DFT results

Compound	Space group	Case	Theory	Remark	Result	measured
Ce5 P4 S1	Immm	-	PBEsol+U	-	magnetic moment 0.20 μ_B/atom	-
rock-salt RbH	Fm-3m	-	HSE06@PBE	-	calculated band gap 3.86 eV	optical gap = 4.91 eV (at an unstated temperature, by optical transmission)
Mo1 Pd2	Immm	-	r²SCAN+D3(BJ)	-	cell volume per atom 14.6 Å3/atom	-
Ge3 Ta5 Ti1	R3	biaxial ε∥ = +0.8%, (0001) plane	PBEsol	-	cell volume per atom 17.6 Å3/atom	-
Co6 Fe1 Ge1	P-6m2	-	PBEsol	-	ΔEf -0.04 eV/atom	-
Au1 Cs1 Hg1 Se2	Cmme	lattice parameters set to CsAuHgS2 values	HSE06	-	calculated band gap 2.07 eV	-
Br2 Cl4 Ti3	P3m1	lattice parameters set to Zr3Br2Cl4 values	GW (G0W0@HSE06)	-	calculated band gap 0.97 eV	-
Fe1 Mn2 Ni1	P2/m	-	PBEsol	doubtful	magnetic moment 0.45 μ_B/atom	-
Ag1 Ba1 Sb1 Sr1	F-43m	-	r2SCAN	-	calculated band gap 0.37 eV	-
perovskite-type Mn4C	Pm-3m	+1.2% uniaxial strain along [001]	LDA	doubtful	magnetic moment 0.05 μ_B/atom	-
Al4 As2 Cd1 P2 S1	Pm	biaxial ε∥ = +1.5%, (001) plane	r2SCAN	-	energy difference ΔE with respect to the unstrained lattice 4.957 meV per atom; mean in-plane normal stress in the tension-positive convention 2.389 GPa	-
Al5 Ni2 Pt1	I4/mmm	-	PBEsol	-	cell volume per atom 13.2 Å3/atom	-
Ni3S4	Fd-3m	at 12 GPa	r2SCAN	-	density of states within about 0.4 eV of the Fermi energy 0.548 states/eV per atom	-
C20H16	P-1	-	HSE06+D3	-	calculated minimum direct energy gap 3.826 eV	-
Ir2 Rh1 S8	P-1	-	rSCAN	doubtful: it includes the strain energy of another functional's geometry	ΔEf -0.46 eV/atom	-
Co1 Ga1 Ni1 V1	F-43m	-	N12	-	ΔEf -0.36 eV/atom	-
Ag2 Co1 I4	P-42m	parallel spin alignment	HSE06	-	largest on-site spin moment 2.618 μ_B	-
In2S3	R-3m	-	r²SCAN+D3(BJ)	-	cell volume per atom 24.2 Å3/atom	In2S3 (R-3c): volume = 21.83 Å³/atom (diffraction)
W2CrTe4Se2	P3m1	spins alternating (10-10) planes	rev-vdW-DF2	doubtful: the cells may differ in a second way, such as a distortion that only some of them made, so their differences needn't come from the stated change	energy difference ΔE relative to the ferromagnetically initialised solution -269.3 meV per Cr atom	-
In2Au4SbBi	Fmmm	-	PET-OMat-S (machine-learned potential)	doubtful: it relaxed to a cell whose proportions differ from the given one's by over 8%	ΔEf -0.09 eV/atom	-
copper(II) oxide	P6_3mc	-	LDA	doubtful: it includes the strain energy of another functional's geometry	ΔEf -0.63 eV/atom	CuO (tenorite, C2/c): formation enthalpy = -157.3 kJ/mol (298 K)
Pd1 Ru1	P-3m1	-	r2SCAN	-	density of states within about 0.2 eV of the Fermi energy 1.282 states/eV per atom; VRH shear modulus G 82.84 GPa; Hill Young's modulus EH 223.2 GPa; C11 409.3 GPa; C12 191.9 GPa; C13 150.0 GPa	-
VW	R-3m	-	r2SCAN	-	ΔEf 0.32 eV/atom	-
Co7 Ti1	P-6m2	-	PBEsol+SOC	doubtful	density of states within about 0.2 eV of the Fermi energy 1.137 states/eV per atom; largest on-site spin moment 1.497 μ_B; magnitude of the largest atomic orbital magnetic moment 0.073 μ_B	-
Al1 Te1 Zr3	Cmcm	-	r2SCAN	-	θD from elastic constants 265.8 K	-
Al4InP2Sb3	Imm2	-0.75% uniaxial strain along [001]	r²SCAN+rVV10	-	hole eff. mass (directional harmonic avg.) 0.231 m0	-
Mo4Cu3Ni3	P3m1	-	PBEsol	-	ΔEf 0.22 eV/atom	-
Al2 Mg3 P4	C2/c	-	AM05	-	average electron effective mass 0.32 m0	-
Cd4HgSe5	I-4	-	r²SCANh	-	calculated band gap 1.16 eV	-
indium(II) selenide	I4/mmm	-	PBEsol	-	lattice constant a 4.132 Å; unit cell dimension c 11.37 Å; ρ_calc 6.627 g/cm^3; mean nearest-neighbor separation 2.655 Å	InSe (phase not stated): density = 5.55 g/cm³
Nb10Pb7	P-31m	-0.8% biaxial strain in the (0001) plane	r²SCAN+SOC	-	density of states within about 0.4 eV of the Fermi energy 0.604 states/eV per atom; energy difference ΔE with respect to the unstrained lattice 1.525 meV per atom; mean in-plane normal stress in the tension-positive convention -1.453 GPa	-
C2 Ni1 Sc1	P4/nmm	-	HSE06	-	calculated band gap 0.00 eV	-